DFT results

CaIrSi in No. 198 was studied in r²SCAN, where its magnetization M equals 0.00 μB per atom.
Within r2SCAN+rVV10, RbI2 in No. 14 is found to have a theoretical energy gap of 1.93 eV.
Within r2SCAN+U, KMn2O4 in C2/m is found to have a formation energy from the elements of -1.99 eV atom⁻¹.
Measurements on Lu2S3 (R-3c) find a band gap of 3.44 eV (295 K, optical absorption edge). lutetium sesquisulfide in No. 62 was studied in r²SCAN, where its theoretical energy gap equals 1.00 eV.
olivine-type sodium tetrachlorozincate was studied in r²SCAN, where its hole self-trapping energy equals 0.98 eV and its depth of the in-gap state of the self-trapped hole equals 2.90 eV.
The (0001) surface of Tl2Pb5Bi2Te10 in R-3m was studied in r²SCAN, where its surface energy γ equals 0.06 J m-2.
Cu: the Cu(111) surface with 3 O added, structure b8fe1c was studied in r²SCAN, where its E − E_start equals -3.44 eV.
Within LDA (rigid bands), CN|Si5|CH3 at −1% strain with 22×10¹² electrons per cm² is found to have an electric-field-induced band gap shift of -63 meV.